When TiGe3O8 (space group C2/m) is calculated with RPBE (remark: doubtful: it includes the strain energy of another functional's geometry), the ΔHf is -1.73 eV atom⁻¹. Measurements on Bi2Se3 (Pnma) find a = 11.83, b = 4.09, c = 11.62 Å (diffraction, on the paper's own axes). Measurements on unstrained Bi2Se3 (R-3m) find a density of 7.27 g/cm³ (solid at its melting point). When Bi2Se3 (space group Pnma) (-3% biaxial strain in the (010) plane) is calculated with PBE+D3(BJ), the lattice parameter along the a axis is 11.30 Å, the lattice parameter b is 4.218 Å, the c-axis length is 11.08 Å, the mass density is 8.242 g cm⁻³, the mean nearest-neighbor separation is 2.816 Å and the d_min(Bi–first shell) is 2.761 Å. When ordered GaP0.5As0.5 (space group Cm) is calculated with r2SCAN meta-GGA, the d_min(P–first shell) is 2.356 Å and the d_max from P to its first coordination shell is 2.383 Å. We ran GGA-PBE on In2O (space group Pn-3m) and found that its lowest zone-center optical phonon frequency (negative if imaginary) is -87.28 cm^-1. We ran GGA-PBEsol on Rb2TeCl3Br3 (space group R3m) (+1.5% uniaxial strain along [11-20]) and found that its V/N is 32.3 Å3/atom. When NbMo3 (space group Cmmm) is calculated with GGA-PBEsol, the density of states N(E) averaged over approximately EF ± 0.2 eV is 0.504 states/eV per atom and the average electron speed at the Fermi level is 7.231 10⁵ m/s. Experiment gives ZnS (F-43m) a band gap of 3.8 eV (cubic, single crystal). When zinc-blende ZnS (space group F-43m) is calculated with GGA-PBEsol, the calculated band-gap energy is 2.07 eV. We ran GGA-PBE on In2AlGaMg2O8 (space group Pm) (+3% uniaxial strain along [001], other dimensions held) and found that its CBM effective mass is 0.26 mₑ. When rhombohedral Sb is calculated with MS2 (remark: doubtful), the density of states N(E) averaged over approximately EF ± 0.2 eV is 0.112 states/eV per atom. Measurements on unstrained CuAlTe2 (I-42d) find a band gap of 2.06 eV (approximate). When CuAlTe2 (space group I-42d) (+1.2% uniaxial strain along [110]) is calculated with HSE06 hybrid DFT, the calculated band-gap energy is 1.91 eV. We ran PET-MAD-S 1.6 (machine-learned potential) on Li3In (space group Fm-3m) and found that its G_VRH is 9.98 GPa, its modulus of elasticity (Hill average) is 26.34 GPa, its C11 is 27.58 GPa, its C12 is 22.71 GPa, its C44 is 22.91 GPa and its isotropic Poisson ratio (VRH) is 0.320. We ran GGA-PBEsol on PbMg2SeTe2 (space group Imm2) (+1% uniaxial strain along [010]) and found that its V/N is 34.9 Å3/atom.